PBEsol gives NaZnVO4 [Cmcm] (remark: doubtful) an electron effective mass m* of 3.41 m0.
PBE predicts that La5AlO9 [P3m1] has a volume per atom of 15 Å^3/atom.
PBEsol predicts that SrZn5 [P6/mmm] has a volume per atom of 18 Å^3/atom. In the lab, SrZn5 (Pnma) shows a volume of 19.59 Å³/atom (diffraction).
PBEsol gives BaAl2ZrO6 [P4/mmm] a density of 6.014 g/cc, an average nearest-neighbor distance of 1.998 angstrom, a lattice parameter a of 3.742 angstrom, a unit cell dimension c of 7.462 angstrom and an average distance from the Ba site to its 12 nearest neighbors of 2.782 angstrom.
PBE gives BiGaO3 [R-3c] (remark: doubtful: it includes the strain energy of another functional's geometry) an energy relative to the Pm-3m phase of -107.0 meV per atom.
PBEsol predicts that MoGa7 [Fm-3m] has a DOS within ~0.2 eV of EF of 0.702 states/eV per atom.
r2SCAN predicts that PbSrHf2O6 [Pmm2] (remark: doubtful) has a hole effective mass (harmonic mean over directions) of 1.788 m0.
PET-OMat-S (machine-learned potential) predicts that FeZnB8 [C2/m] has a compression modulus of 183 GPa.
PBE gives ZnSiSb2 [P3m1] a volume per atom of 29 Å^3/atom.
AM05 gives Sc2InAlN4 [Cm] an electron effective mass m* of 0.51 m0.
PBE predicts that MgSnAl4O8 [F-43m] has a density of 4.161 g/cc, an average nearest-neighbor distance of 1.982 angstrom, a lattice parameter a of 8.457 angstrom and an average distance from the Sn site to its 4 nearest neighbors of 2.163 angstrom.
PBE gives zinc-blende gallium arsenide [F-43m] a volume per atom of 24 Å^3/atom. In the lab, it shows a volume of 22.59 Å³/atom (diffraction).